Simulation summary

* BaN<sub>6</sub> (P2<sub>1</sub>/m): revPBE+D3 electronic permittivity 2.97
* Hg<sub>3</sub>Se<sub>4</sub>Tl<sub>2</sub> (C2/c): optB86b-vdW lattice constant a 12.079 Å, lattice constant b 7.027 Å, lattice constant c 13.343 Å, cell angle β 116.72 degrees
* marcasite-type FeSe<sub>2</sub> (Pnnm): vdW-DF-cx elastic constant C33 252 GPa, elastic constant C44 74.0 GPa, elastic constant C66 125 GPa
* cubic O<sub>2</sub>Zr (Fm-3m): PBE+D3 volume 11 Å³/atom; vs lab value: volume 10.99 Å³/atom (diffraction)